Calculated properties

[GW (G0W0 from PBE)] rutile titania (#136), +4.5% shear deformation between [100] and [001]: calculated band gap = 3.0 eV [experimental value: unstrained TiO2 (rutile, P42/mnm): band gap = 2.9 eV (indirect)]
[PBE+U] Cs₂Mn₂ZnO₄ (#15): length of lattice vector a = 16.14 angstrom, b-axis lattice constant = 7.085 angstrom, lattice parameter c = 5.892 angstrom, cell angle beta (conventional cell) = 100.4 degrees
[DFT-HSE06] germanium monoselenide, free-standing 2D crystal, biaxial strain ε_∥ = +3%: E_vac − E_VBM = 5.0 eV
[DFT-PBE] B2 YRh (Pm-3m), at 8 GPa: length of lattice vector a = 3.361 angstrom, mass per unit volume = 8.386 g cm⁻³, ⟨d_NN⟩ = 2.911 angstrom, min. Y–1NN distance = 2.911 angstrom, maximum distance from Y to its first-shell neighbors = 2.911 angstrom, volumetric change = -6.205 % [experimental value: YRh (Pm-3m) at ambient pressure: a = 3.407 Å (diffraction)]
[GW (G0W0 from PBE)] CuInCl₄ (#10), P = 8 GPa: calculated band gap = 1.8 eV
[BLYP] Co5Ag6Al (P3m1): net magnetization = 0.7 μB/atom
[DFT-r2SCAN] Ba4Bi3 (I-43d), +1.5% biaxial strain in the (111) plane: length of lattice vector a = 10.73 angstrom, mass per unit volume = 6.335 g cm⁻³, ⟨d_NN⟩ = 3.571 angstrom, min. Ba–1NN distance = 3.568 angstrom, maximum distance from Ba to its first-shell neighbors = 4.125 angstrom, strain component in the direction normal to (111) = -1.422 % [experimental value: unstrained Ba4Bi3 (I-43d): a = 10.55 Å (diffraction)]
[PET-MAD-S 1.6 (machine-learned potential)] Cs₂PbSnCl₆ (#123), +1.8% shear deformation between [110] and [001]: E_strained − E_unstrained = 0.209 meV/atom, shear component of the stress tensor = 0.103 GPa
[DFT-PBE] SrMn₂As₂ (#164) (remark: doubtful): mean density of states in a window of roughly ±0.2 eV centred on E_F = 0.239 states/eV per atom
[DFT-PBE] Y5LuTa2O14 (C2/m), on the lattice of LaY5Ta2O14: reciprocal of the direction-averaged inverse hole effective mass = 2.096 mₑ
[DFT-PBEsol] orthorhombic NiGe (Pnma), -1.6% uniaxial strain along [100]: maximum distance from Ni to its first-shell neighbors = 2.789 angstrom, average strain perpendicular to the loading direction = 0.606 %
[PET-MAD-S 1.6 (machine-learned potential)] beta-molybdenum digermanide (#139): V/N = 15 Å^3/atom [experimental value: MoGe2 (Pnma): volume = 15.65 Å³/atom (diffraction)]
[vdW-DF-cx] HfZr₃Si₈ (#21): mean density of states in a window of roughly ±0.4 eV centred on E_F = 0.341 states/eV per atom
[DFT-PBE] GaP (P-6m2): formation enthalpy = 0.1 eV per atom [experimental value: GaP (cubic, F-43m): formation enthalpy = -102 kJ/mol]
[DFT-PBEsol] WGe2 (I4/mmm), +1% biaxial strain in the (100) plane: mean density of states in a window of roughly ±0.2 eV centred on E_F = 0.299 states/eV per atom, mean Fermi velocity ⟨v_F⟩ = 4.764 10⁵ m/s, E_strained − E_unstrained = 3.326 meV/atom, average in-plane normal stress (+ tensile, − compressive) = 3.652 GPa
[DFT (LDA)] InAlSe₃ (#155): elastic tensor component C44 = 22.70 GPa, Poisson's ratio (Hill) = 0.335, longitudinal sound speed in the polycrystalline material = 4.473 km/s, isotropic aggregate V_S = 2.231 km/s, elastic Debye temperature θ_D = 264.1 K
[DFT-PBEsol] HgAlO2 (R-3m), at 2 GPa: V/N = 11 Å^3/atom
[rev-vdW-DF2] BaHfS3 (P63/mmc) (remark: doubtful: it includes the strain energy of another functional's geometry): formation enthalpy = -2.0 eV per atom
[SevenNet-0 (machine-learned potential)] Mg₂CdZn₅O₈ (#160): formation enthalpy = -1.7 eV per atom
[PET-OMat-S (machine-learned potential)] Ca₂TiNiO₆ (#123): V/N = 11 Å^3/atom
[DFT-PBEsol] Hf₂Zr₂C₃N (#166), +1.2% equibiaxial strain in (0001): strain component in the direction normal to (0001) = -0.655 %
[DFT-PBE] Fe₂IrNi₅ (#139): near-E_F spin polarization = -38.04 %, largest local spin magnetic moment μ_spin = 2.949 μ_B
[DFT-PBE] HfZr₂Zn (#225): mean density of states in a window of roughly ±0.2 eV centred on E_F = 1.220 states/eV per atom, mean Fermi velocity ⟨v_F⟩ = 2.923 10⁵ m/s
[AM05] Sn₃SiO₈ (#65): average electron effective mass = 0.21 mₑ